DFT results

| Formula | Symmetry | System | Method | Remark | Result | measured |
|---|---|---|---|---|---|---|
| Zr4Co3NiSi4 | I-42m | +1.5% biaxial strain in the (001) plane, other dimensions held | PBEsol+DMFT | - | largest lasting moment of a d shell in the paramagnet 0.401 μB; largest instantaneous moment of a d shell 1.429 μB; mass enhancement of the quasiparticles 1.274 | - |
| Zn3CdSe4 | I-42m | - | PET-OMat-S (machine-learned potential) | - | bulk modulus 52 GPa | - |
| Nb5Mn | P4/mmm | +1% uniaxial strain along [100] | optB88-vdW | - | density of states within about 0.2 eV of the Fermi level 0.971 states/eV per atom | - |
| PtTiSe2Te2 | P3m1 | - | LDA | doubtful: it includes the strain energy of another functional's geometry | formation energy -0.62 eV per atom | - |
| Cl | Cmce | - | OFR2 | - | computed band gap 2.30 eV | - |
| GeSnSTe | P21/m | - | WC | - | formation energy -0.35 eV per atom | - |
| AlInTe2 | I4/mcm | - | SevenNet-l3i5 (machine-learned potential) | without LO-TO splitting | highest zone-center phonon frequency 345 cm⁻¹ | - |
| delafossite InCuO2 | - | - | MACE-MPA-0 (machine-learned potential) | - | volume 14.4 Å³ per atom | volume = 13.60 Å³/atom (diffraction) |
| HfZrW4Mo2C6 | Pm | - | PET-OMat-S (machine-learned potential) | - | volume 11.9 Å³ per atom | - |
| Al5Cu3NiRh | P4mm | - | PBEsol | - | bulk modulus 153 GPa | - |
| BSc3N4 | Imm2 | - | PBEsol | - | computed band gap 1.81 eV | - |
| CBr4N2S3 | Pna2_1 | at 3 GPa | HSE06+D3(BJ) | - | computed smallest direct gap 2.123 eV; hole mass (harmonic mean over directions) 1.897 m_e | - |